Computed values

Within GGA-PBE, Co2Ni2GeSi3 (space group Pm) is found to have a unit cell dimension a of 5.256 Å, a length of lattice vector b of 3.213 Å, a c of 5.846 Å, a theoretical density of 6.596 g/cc, an average nearest-neighbor distance of 2.288 Å and a β (conventional cell) of 90.06 °.
Ag5Pb2O6 (space group P-31m, #162) (-1% biaxial strain parallel to (11-20)) was studied in GGA-PBE, where its unit cell dimension a equals 6.030 Å, its c equals 6.437 Å, its theoretical density equals 8.503 g/cc, its average nearest-neighbor distance equals 2.174 Å, its shortest Pb nearest-neighbour distance equals 2.274 Å and its maximum first-shell bond length around lead equals 2.284 Å. Experiment gives unstrained Ag5Pb2O6 (hexagonal layered, Kagome silver layers, P-31m) a = 5.932, c = 6.41 Å (powder, diffraction).